DFT results

At the HSE06 level, LaHO2 in P21/m shows a calculated lowest direct bandgap of 5.699 eV.

At the M11 level, Cd4SnO5 in I4 shows a calculated lowest direct bandgap of 7.776 eV.

At the HSE06 level, PbO2 in Pnma, #62 (remark: doubtful) shows a calculated lowest direct bandgap of 0.612 eV.

According to OFR2, Y4In3GaO12 in P-1 has a calculated lowest direct bandgap of 2.955 eV.

At the HSE06 level, RbKPb2Bi2 in P3m1 shows a calculated lowest direct bandgap of 0.541 eV and a direction-averaged hole mass mh (harmonic mean) of 0.239 m0.

According to r2SCAN, CuTeBiSe in R3m, #160 has a calculated lowest direct bandgap of 0.898 eV.

According to HSE06@PBE, ZnSiO3 in R32 has a calculated lowest direct bandgap of 5.718 eV.

According to HSE06+D3(BJ), C9H7As3 in P-1, #2 (at 1 GPa) has a calculated lowest direct bandgap of 1.182 eV.

At the AM05 level, Cs2LiRhF6 in Fm-3m shows a calculated lowest direct bandgap of 1.726 eV.

At the r2SCAN level, beta-CuCNS in R3m (-1.6% uniaxial strain along [11-20]) shows a calculated lowest direct bandgap of 2.857 eV. As measured, CuCNS (rhombohedral beta-CuCNS, R3m) has a smallest direct gap of 3.84 eV (film, UV-vis absorption).

According to GW (G₀W₀@r2SCAN), Sn3Si3N8 in C2 has a calculated lowest direct bandgap of 2.950 eV.

At the HSE06 level, LaYO3 in P-6m2 (+0.8% biaxial strain in the (0001) plane) shows a calculated lowest direct bandgap of 3.509 eV, a direction-averaged hole mass mh (harmonic mean) of 1.569 m0, a strain-induced change in total energy of 1.576 meV atom⁻¹ and an average in-plane stress (σxx + σyy)/2 (tensile > 0) of 1.734 GPa.

According to r2SCAN50, Rb2UO4 in Cmmm, #65 has a calculated lowest direct bandgap of 7.751 eV.

According to HSE06, ordered Al0.25Ga0.75P in P3m1, #156 has a calculated lowest direct bandgap of 2.346 eV.

According to GW (G₀W₀@r2SCAN), B1 KBr (+1.5% uniaxial strain along [111]) has a calculated lowest direct bandgap of 7.335 eV. Measurements on unstrained KBr (Fm-3m) find a band gap of 7.4 eV.

At the PBEsol level, Rb2ScSbS4 in P2/m, #10 shows a calculated lowest direct bandgap of 1.593 eV.